Ni6Ga4AlSi [I4/mmm] was studied in rMS-RPBEl, where its density of states within about 0.4 eV of the Fermi level equals 0.389 states/eV per atom.
Within HSE12, RhPd [P-6m2] is found to have a calculated band gap of 0.0 eV.
InGa5P5Sb [P3m1] was studied in PET-OMat-S (machine-learned potential), where its elastic constant C44 equals 32.43 GPa, its Poisson's ratio (Hill average) equals 0.263, its Vickers hardness (empirical estimate) equals 5.449 GPa, its longitudinal speed of sound in a polycrystal equals 5.045 km/s, its transverse speed of sound in a polycrystal equals 2.860 km/s and its elastic Debye temperature equals 331.9 K.
Within r²SCAN, IrPdCuGa [F-43m] (at 2.5 GPa) is found to have a volume of 13 Å³ per atom.
Within HSE, L21 Co2MnSb (at 6 GPa) is found to have a net magnetic moment of 1.5 μB per atom.
Within r²SCAN, TiWRu2 [Cmcm] is found to have a formation energy of -0.3 eV per atom.
Within PET-MAD-S 1.6 (machine-learned potential), Cd2ZnTe3 [P3m1] is found to have a volume of 33 Å³ per atom.
Within GGA-PBEsol, Ag2HgSnSe4 [I-42m] is found to have a volume of 27 Å³ per atom. As measured, Ag2HgSnSe4 (Pmn21) has a volume of 27.13 Å³/atom (diffraction).